Calculated properties

| Compound | Space group | System | Theory | Remark | Result | experiment |
|---|---|---|---|---|---|---|
| Pb2TiSnO6 | P4/mmm, #123 | - | r²SCAN | - | volume per atom 12.9 Å^3/atom | - |
| Mo2Co2NiSi4 | P3m1, #156 | - | PBE | - | volume per atom 13.9 Å^3/atom | - |
| TaMo2ReS8 | Pmm2, #25 | (010)-plane biaxial strain: -0.5% | r2SCAN+D3(BJ) | - | lattice parameter along the a axis 3.166 angstrom; b-axis lattice constant 12.38 angstrom; unit-cell edge length c 5.487 angstrom; ρ 6.295 g/cm^3; ⟨dNN⟩ 2.397 angstrom; shortest S nearest-neighbour distance 2.389 angstrom | - |
| MnNiGeSn | F-43m, #216 | - | PBE | - | theoretical energy gap 0.00 eV | - |
| Co2Cu3Al3 | P-6m2 | - | PBE | - | density of states N(E) averaged over approximately EF ± 0.2 eV 0.667 states/eV per atom; near-EF spin polarization -3.86 %; highest spin magnetic moment among all atomic sites 0.158 μB | - |
| potassium iodide | Pm-3m, #221 | (110)-plane biaxial strain: +0.8% | LDA | - | volume per atom 35.8 Å^3/atom | unstrained KI (Fm-3m): volume = 44.09 Å³/atom (diffraction) |
| LiBiPb2O6 | P4/mmm, #123 | with the lattice vectors of LiBiHf2O6 | PBEsol | doubtful: the gap is so narrow that the bands may be crossed or inverted | theoretical direct gap Eg,dir 1.124 eV | - |
| Ge2Sn | P-3m1 | - | r²SCAN | - | density of states N(E) averaged over approximately EF ± 0.2 eV 0.048 states/eV per atom | - |
| ordered GaTe0.25Se0.25S0.5 | - | freestanding sheet, biaxial in-plane strain ε = +1% | r²SCAN | - | theoretical energy gap 1.82 eV | - |
| ordered Sn0.25Ge0.25Si0.5O2 | Cmmm, #65 | - | PBE | - | longest Sn bond length in the first coordination shell 2.066 angstrom | - |
| Hf2ZrTaSe8 | - | sheet, +1% uniaxial strain in its plane, at right angles to a shortest lattice vector | PBEsol | - | lattice parameter along the a axis 3.628 angstrom; b-axis lattice constant 12.74 angstrom; ⟨dNN⟩ 2.624 angstrom; vertical distance between the top and bottom atoms 3.223 angstrom; shortest Ta nearest-neighbour distance 2.593 angstrom; longest Ta bond length in the first coordination shell 2.601 angstrom | - |
| KTi2CP | P4mm, #99 | - | PBEsol | - | lattice parameter along the a axis 4.030 angstrom; unit-cell edge length c 6.620 angstrom; ρ 2.747 g/cm^3; ⟨dNN⟩ 2.310 angstrom | - |
| alpha-manganese telluride | - | -0.5% uniaxial deformation along [1-100] | PBE | - | mean ε_trans 0.137 % | - |
| zinc-blende aluminum phosphide | F-43m, #216 | (110)-plane biaxial strain: +0.8% | MACE-MPA-0 (machine-learned potential) | - | elastic strain energy 1.522 meV atom⁻¹; avg. in-plane stress (+ = tension) 1.472 GPa | - |
| rock-salt terbium arsenide | - | - | PBEsol | - | lattice parameter along the a axis 5.759 angstrom; ρ 8.133 g/cm^3; ⟨dNN⟩ 2.879 angstrom; shortest Tb nearest-neighbour distance 2.879 angstrom; longest Tb bond length in the first coordination shell 2.879 angstrom | a = 5.82 Å (NaCl structure) |
| ordered W0.25Mo0.75SSe | Pm, #6 | (001)-plane biaxial strain: +1% | rev-vdW-DF2 | - | electron effective mass m* 0.68 m₀ | - |
| ScAlN2 | P3m1 | on the lattice of ScGaN2 | PBE | - | average electronic part of the relative permittivity 5.875 | - |
| ordered PbS0.5Se0.25Te0.25 | Cmmm, #65 | +2% uniaxial deformation along [010] | PBEsol | - | lattice parameter along the a axis 8.623 angstrom; b-axis lattice constant 12.45 angstrom; unit-cell edge length c 4.302 angstrom; ρ 7.904 g/cm^3; ⟨dNN⟩ 3.029 angstrom; shortest Se nearest-neighbour distance 2.977 angstrom | - |
| InGa2P3 | R3 | at 1.5 GPa | revPBE | - | directional harmonic mean hole mass ⟨1/mh*⟩⁻¹ 0.202 m₀ | - |
| ordered Hf0.25Ti0.75O2 | P2, #3 | - | GLLB-SC | - | theoretical direct gap Eg,dir 4.857 eV | - |
| BaPtP | P213 | - | PBEsol | - | ρ 8.693 g/cm^3; ⟨dNN⟩ 2.612 angstrom; lattice parameter along the a axis 6.524 angstrom; mean distance d_avg of the 3 nearest atoms from the P site 2.353 angstrom | a = 6.533 Å (SrSi2-type derivative) |
| GeSn | Fm-3m | - | r²SCAN | - | theoretical energy gap 0.00 eV | - |
| Sc2InN3 | P-3m1 | +2.4% biaxial strain in the (0001) plane | PET-MAD-S 1.6 (machine-learned potential) | - | softest optical mode frequency at q = 0 (negative if unstable) 127.0 cm^-1 | - |
| YSi2 | P6/mmm | - | PET-MAD-S 1.6 (machine-learned potential) | - | bulk modulus 81 GPa | - |